{"formula": "TaNbO5", "sg": "#6", "case": "-2% [001] uniaxial strain", "xc": "LDA", "mh* (harmonic average over directions) [m_0]": 1.858, "strain energy [meV atom⁻¹]": 1.406, "axial stress under uniaxial loading (tensile positive) [GPa]": -1.695}
{"formula": "CuMnO2", "sg": "#2", "xc": "PBEsol", "mh* (harmonic average over directions) [m_0]": 1.607, "largest local magnetic moment (spin contribution) [μB]": 3.474, "experimental value": "ordered moment 3.03 μB (triclinic low-temperature crednerite (C-1 setting), for Mn, 4 K, neutron powder diffraction)"}
{"formula": "paraelectric LiNbO3", "sg": "R-3c", "case": "at 4 GPa", "xc": "GLLB-SC", "remark": "doubtful", "mh* (harmonic average over directions) [m_0]": 2.102}
{"formula": "YLuCl6", "sg": "P-6", "xc": "PBEsol", "remark": "doubtful", "mh* (harmonic average over directions) [m_0]": 1.164}
{"formula": "orthorhombic MgSiN2", "xc": "LDA", "mh* (harmonic average over directions) [m_0]": 1.408}
{"formula": "Ruddlesden-Popper Sr2SnO4", "sg": "#139", "xc": "PBE+D3", "mh* (harmonic average over directions) [m_0]": 1.335}
{"formula": "Hf2ZrTiO8", "sg": "#21", "case": "ε_biax = +1.5% in the (001) plane", "xc": "PBE", "remark": "doubtful", "mh* (harmonic average over directions) [m_0]": 2.358}
{"formula": "LiPN2", "sg": "#122", "case": "ε_biax = -1.5% in the (001) plane", "xc": "PBE", "mh* (harmonic average over directions) [m_0]": 1.387, "strain energy [meV atom⁻¹]": 2.196, "mean in-plane stress (negative in compression) [GPa]": -2.422}
{"formula": "Al3As2Sb", "sg": "#119", "xc": "revTPSS", "mh* (harmonic average over directions) [m_0]": 0.234}
{"formula": "B4P3N", "sg": "#215", "xc": "LDA", "mh* (harmonic average over directions) [m_0]": 0.272, "polycrystalline shear modulus in the Voigt-Reuss-Hill approximation [GPa]": 194.2, "isotropic Young's modulus in the Voigt–Reuss–Hill (VRH) scheme [GPa]": 440.1, "elastic constant C11 [GPa]": 412.7, "elastic constant C12 [GPa]": 93.58}
{"formula": "KSr2AsI2", "sg": "#187", "xc": "PBEsol", "mh* (harmonic average over directions) [m_0]": 1.059, "polycrystalline shear modulus in the Voigt-Reuss-Hill approximation [GPa]": 13.29, "isotropic Young's modulus in the Voigt–Reuss–Hill (VRH) scheme [GPa]": 33.59, "elastic constant C11 [GPa]": 41.11, "elastic constant C12 [GPa]": 18.74}
{"formula": "GeSi2O6", "sg": "#5", "case": "+1.6% [001] uniaxial strain", "xc": "PBEsol", "remark": "doubtful", "mh* (harmonic average over directions) [m_0]": 3.636}
{"formula": "Zn6GaAl3O12", "sg": "#8", "case": "ε_biax = +2% in the (001) plane", "xc": "r²SCAN", "mh* (harmonic average over directions) [m_0]": 1.375, "strain energy [meV atom⁻¹]": 6.225, "mean in-plane stress (negative in compression) [GPa]": 4.813}
{"formula": "ordered GeS0.25Se0.75", "sg": "#6", "xc": "PBE", "remark": "doubtful", "mh* (harmonic average over directions) [m_0]": 0.567}
{"formula": "Cs3Cl2Br", "sg": "#71", "case": "-3.6% [100] uniaxial strain", "xc": "PBEsol", "remark": "doubtful", "mh* (harmonic average over directions) [m_0]": 1.571}
{"formula": "MgGeN2", "sg": "R3m", "xc": "PBEsol", "remark": "doubtful: the gap is so narrow that the bands may be inverted", "mh* (harmonic average over directions) [m_0]": 0.287}
{"formula": "ordered AlAs0.25Sb0.75", "sg": "#160", "case": "ε_biax = +1% in the (0001) plane", "xc": "PBE", "mh* (harmonic average over directions) [m_0]": 0.163, "strain energy [meV atom⁻¹]": 2.015, "mean in-plane stress (negative in compression) [GPa]": 1.113}
{"formula": "cubic ZrO2", "sg": "#225", "case": "at p = 6 GPa", "xc": "PBE", "mh* (harmonic average over directions) [m_0]": 0.706}
{"formula": "TiWO5", "sg": "#107", "case": "fixed SnWO5 cell", "xc": "PBEsol", "remark": "doubtful", "mh* (harmonic average over directions) [m_0]": 1.526}
{"formula": "ordered PbSe0.8Te0.2", "sg": "#12", "case": "at p = 0.5 GPa", "xc": "PBEsol", "remark": "doubtful: the gap is so narrow that the bands may be inverted", "mh* (harmonic average over directions) [m_0]": 0.095}
{"formula": "SrAl2TiO6", "sg": "#155", "xc": "rSCAN", "mh* (harmonic average over directions) [m_0]": 1.337}
{"formula": "ordered CdI1.5Cl0.5", "sg": "#166", "case": "ε_biax = -0.8% in the (0001) plane", "xc": "PBEsol+D3(BJ)", "remark": "doubtful", "mh* (harmonic average over directions) [m_0]": 0.774}
{"formula": "brookite TiO2", "sg": "Pbca", "case": "+1.6% biaxial strain in the (010) plane", "xc": "PBEsol", "mh* (harmonic average over directions) [m_0]": 1.534, "strain energy [meV atom⁻¹]": 4.304, "mean in-plane stress (negative in compression) [GPa]": 4.268, "experimental value": "unstrained TiO2 (anatase, I41/amd): hole mass 0.8 m_e"}
{"formula": "HfZrSiGeTe8", "case": "freestanding sheet", "xc": "r²SCAN", "mh* (harmonic average over directions) [m_0]": 0.241}
{"formula": "w-AlN", "case": "ε = -4.5% along [11-20], all other strain components zero", "xc": "r²SCAN", "mh* (harmonic average over directions) [m_0]": 0.843}
{"formula": "ScGe2NbO8", "sg": "#82", "xc": "PBEsol", "remark": "doubtful", "mh* (harmonic average over directions) [m_0]": 2.577}
{"formula": "ordered PbS0.5Se0.5", "sg": "#38", "xc": "rev-vdW-DF2", "mh* (harmonic average over directions) [m_0]": 0.221}
{"formula": "CrMoO6", "case": "sheet, +1% biaxial strain in its plane", "xc": "r²SCAN", "mh* (harmonic average over directions) [m_0]": 1.302}
{"formula": "GaScO3", "sg": "#161", "case": "fixed GaAlO3 cell", "xc": "AM05", "mh* (harmonic average over directions) [m_0]": 1.853}
{"formula": "SnPbHf2O6", "sg": "#38", "case": "ε_biax = +1% in the (010) plane", "xc": "LDA", "mh* (harmonic average over directions) [m_0]": 0.568, "strain energy [meV atom⁻¹]": 1.836, "mean in-plane stress (negative in compression) [GPa]": 2.375}
{"formula": "PtTe2", "case": "freestanding sheet, uniaxially strained by +2.25% along a shortest lattice vector", "xc": "PBEsol", "mh* (harmonic average over directions) [m_0]": 0.457, "strain energy [meV atom⁻¹]": 4.421, "in-plane uniaxial stress (+ tensile, − compressive) [N/m]": 1.400}
{"formula": "Sr2ScBiO6", "sg": "C2/c", "xc": "vdW-DF-cx", "remark": "doubtful", "mh* (harmonic average over directions) [m_0]": 1.589}